TaBF$_8$ (P-1) was studied in r²SCAN+rVV10, where its calculated band-gap energy equals 6.09 eV. HfScAcO$_5$ (Pbam) was studied in r²SCAN, where its calculated band-gap energy equals 4.53 eV. Within r²SCAN+rVV10, Zn3O2S (P21) is found to have a calculated band-gap energy of 1.68 eV. Within r²SCAN, Y$_7$B$_3$ (R-3m) is found to have a calculated band-gap energy of 0.00 eV. Al$_3$C$_2$ (R-3m) (ISPIN = 1) was studied in r²SCAN, where its calculated band-gap energy equals 0.00 eV. Within r²SCAN+rVV10, NiZnY$_2$Se$_5$ (P6$_3$/mmc) is found to have a calculated band-gap energy of 0.00 eV. AgHf$_2$O$_6$B (Pbca) was studied in r²SCAN, where its calculated band-gap energy equals 2.04 eV. Within HSE06+D3, MnRuO$_7$S (P-3) is found to have a calculated band-gap energy of 1.32 eV. When Al2SiO5 (Pnma) is measured, the band gap is 9.1 eV (single crystal, XPS valence edge plus core-level electron energy loss onset). Al$_2$SiO$_5$ (Pbam) was studied in r²SCAN, where its calculated band-gap energy equals 4.27 eV. Within r²SCAN, IrCd$_3$O$_6$ (Ia-3) is found to have a calculated band-gap energy of 0.36 eV. BiLiS$_2$ (Pnnm) was studied in r²SCAN+rVV10, where its calculated band-gap energy equals 0.79 eV. ScAlB$_2$O$_6$ (R-3) was studied in HSE, where its calculated band-gap energy equals 6.44 eV. Experimentally, Fe2BiLaO6 (orthorhombic perovskite, Pnma) has a band gap of 2.17 eV (ceramic, UV-Vis-NIR diffuse reflectance). Fe$_2$BiLaO$_6$ (R3) was studied in HSE, where its calculated band-gap energy equals 3.29 eV. PdNb$_5$ (Cmmm) was studied in r²SCAN, where its calculated band-gap energy equals 0.00 eV. W$_4$Ta$_3$ (C2/m) (ISPIN = 1) was studied in r²SCAN, where its calculated band-gap energy equals 0.00 eV. Within r²SCAN, RuCa$_3$ (Cmmm) is found to have a calculated band-gap energy of 0.00 eV. Ag2BeF6 (P2/c) was studied in HSE, where its calculated band-gap energy equals 3.08 eV. Within r²SCAN, RhInSrO$_4$ (P6$_3$mc) is found to have a calculated band-gap energy of 0.95 eV. Within HSE06 with spin-orbit coupling, Sb$_2$SiTe$_4$ (R-3m) is found to have a calculated band-gap energy of 0.00 eV. V$_3$Mg$_2$O$_8$ (P6$_3$mc) was studied in HSE, where its calculated band-gap energy equals 2.41 eV. Ti$_4$Te$_5$ (P2$_1$/m) was studied in r²SCAN+rVV10, where its calculated band-gap energy equals 0.00 eV. CaB$_2$C$_2$ (P4/mbm) was studied in HSE, where its calculated band-gap energy equals 0.00 eV. Mg3Cd2O5 (R-3m) was studied in r²SCAN, where its calculated band-gap energy equals 2.32 eV. IrFe$_3$O$_6$ (Ia-3) was studied in r²SCAN, where its calculated band-gap energy equals 0.54 eV. Within r²SCAN, RbLu(SO4)2 (P2/c) is found to have a calculated band-gap energy of 6.80 eV. Within r²SCAN, RuIrO3 (Pm) is found to have a calculated band-gap energy of 0.00 eV. Os$_2$Sr$_2$O$_7$ (Fd-3m) was studied in HSE, where its calculated band-gap energy equals 1.00 eV. Within GGA-PBEsol, GaNi$_3$FeGe$_3$ (Pm) is found to have a calculated band-gap energy of 0.00 eV. CaYTe2 (P63/mmc) was studied in HSE, where its calculated band-gap energy equals 0.00 eV. Within HSE, Sb$_2$B$_3$N$_3$Te$_3$ (P321) is found to have a calculated band-gap energy of 0.94 eV. Within r²SCAN+U+rVV10, TiSbCO$_5$ (C2/m) is found to have a calculated band-gap energy of 2.19 eV. Y$_4$O$_5$ (C2/m) was studied in r²SCAN+rVV10, where its calculated band-gap energy equals 0.00 eV.